Formula & Symmetry & System & Theory & Computed band-gap energy [eV] & observed \\
\hline
MoCu(110) surface & P4/mmm & 7.2 Å thick & optB86b-vdW & 0.00 & - \\
Ti$_{2}$Mo$_{2}$Ru(110) surface & I4/mmm & 6.5 Å thick & HSE & 0.00 & - \\
Y5Te & - & (110) film, about 13 Å thick & HSE & 0.00 & - \\
PbClI & P3m1 & sheet, 4-layer-thick film & HSE12 & 3.51 & - \\
ordered Cd$_{0.25}$Zn$_{0.75}$Se$_{0.5}$Te$_{0.5}$(11$\bar{2}$0) surface & P3m1 & 10.5 Å thick & HSE & 2.23 & - \\
Sc$_{4}$PdGa$_{3}$(110) surface & P4/mmm & 11.7 Å thick & HSE12 & 0.00 & - \\
TaW$_{3}$Al$_{12}$ & Immm & - & vdW-DF3-opt1 & 0.00 & - \\
K$_{2}$SbBr$_{5}$(001) surface & C2 & 15.7 Å thick & GGA-PBEsol & 1.55 & - \\
Sr$_{5}$Mg(10$\bar{1}$0) surface & P$\bar{6}$2m & 12.1 Å thick & HSE & 0.00 & - \\
ordered Zr$_{0.8}$Ti$_{0.2}$In(110) surface & P4/mmm & 4.4 Å thick & HSE & 0.00 & - \\
Pd$_{2}$CuSn$_{4}$(0001) surface & R$\bar{3}$m & 9.0 Å thick & HSEsol & 0.00 & - \\
PbAl$_{2}$ZrO$_{6}$(10$\bar{1}$0) surface & P$\bar{3}$m1 & 9.0 Å thick & HSEsol & 3.43 & - \\
Pt5Cu4 & I4/mmm & (100) surface, 16.1 Å film & GGA-PBEsol & 0.00 & - \\
Hf5CN4 & C2/m & - & HSE & 0.00 & - \\
Cr$_{2}$PdTe$_{6}$ & P$\bar{3}$1m & - & PBEsol+SOC & 0.00 & - \\
PtPd$_{3}$Cu$_{3}$(0001) surface & R$\bar{3}$ & 8.7 Å thick & HSE & 0.00 & - \\
K$_{2}$TlBr$_{3}$ & Immm & - & WC & 3.60 & - \\
CsRbNb2N4 & F-43m & - & LDA & 1.77 & - \\
Ba3In2As4 & C2/m & - & HISS+SOC & 0.76 & - \\
TaReSi & P$\bar{6}$2m & - & r2SCAN+SOC & 0.00 & TaReSi (Ima2): band gap = 0 eV (a metal, no gap) \\
HfCdGa$_{2}$ & C2/m & - & GGA-PBEsol & 0.00 & - \\
AgHg$_{2}$AlS$_{4}$ & I$\bar{4}$2m & - & HISS & 2.04 & - \\
MnFeB$_{2}$(010) surface & Amm2 & 5.8 Å thick & GGA-PBEsol & 0.00 & - \\
LaIrAl$_{3}$(100) surface & I4mm & 4.3 Å thick & BLYP & 0.00 & - \\